crystal  space group  system  functional  remark  result  experimental value
Ba4GaTaO8  Cmmm  at 600 K  r²SCAN  -  median mean free path Λ of thermal energy carriers 14 nm; κ-weighted median phonon speed 2.4 km s⁻¹; median lifetime of heat-carrying phonons 4.9 ps  -
CaNi(CO$_{3}$)$_{2}$  #148  at 600 K  r2SCAN+U  -  κ$_{L}$,a 3.7 W/(m K); lattice thermal conductivity along the b axis 3.7 W/(m K); κ$_{lat}$ (c axis) 3.0 W/(m K)  -
skutterudite Sn$_{3}$Ir$_{2}$Se$_{3}$  -  at 300 K  r²SCAN  -  lattice heat conductivity 7.5 W/(m K); isotope-pure lattice thermal conductivity (LTC) 7.6 W/(m K); phonon thermal conductivity κ$_{ph}$ in grains of size 100 nm 3.0 W/(m K); lattice thermal diffusivity 4.4 mm²/s; isochoric volumetric heat capacity 1.72 MJ/(m³ K); mode-heat-capacity-weighted average anharmonic linewidth as a percentage of frequency 0.48  -
Mg$_{4}$Rh$_{7}$As$_{6}$  #229  -  r²SCAN  -  cell volume per atom 16 Å³/atom  volume = 15.43 Å³/atom (diffraction)
c-trizirconium tetranitride  #220  p-type conduction  r2SCAN + SOC  The undoped crystal's own electrons and holes change the coefficient by 10 μV/K or more up to 10¹⁸ per cm³ at 900 K, and the second set's often at heavier doping and lower temperature too. Those values hang on the gap, and on giving electrons and holes the same relaxation time. r2SCAN usually makes a gap too narrow. HSE06 gives these bands a gap of 1.53 eV  maximum power factor per unit relaxation time (PF/τ) at room temperature 10 ×10¹⁰ W/(m K² s); maximum power factor per unit relaxation time (PF/τ) at 600 K 31 ×10¹⁰ W/(m K² s); maximum power factor per unit relaxation time (PF/τ) at 900 K 56 ×10¹⁰ W/(m K² s)  -
PdGeS  Pca21  -  r²SCAN  -  average on-site force constant of Pd 203 N/m; average on-site force constant of Ge 170 N/m; average on-site force constant of S 160 N/m  -
orthorhombic MnAl$_{6}$  -  -  r²SCAN  -  RMS atomic displacement (Mn, a axis, 298 K) 0.063 angstrom; b-axis RMS displacement of Mn at 298 K 0.060 angstrom; Mn c-axis RMS displacement at 298 K 0.063 angstrom; RMS atomic displacement (Al, a axis, 298 K) 0.081 angstrom; b-axis RMS displacement of Al at 298 K 0.098 angstrom; Al c-axis RMS displacement at 298 K 0.101 angstrom  -
lead sulphide  #62  at 300 K  r2SCAN+rVV10  -  wavenumber below which vibrational modes carry 50% of the heat current 37 1/cm; wavenumber below which vibrational modes carry 90% of the heat current 165 1/cm  -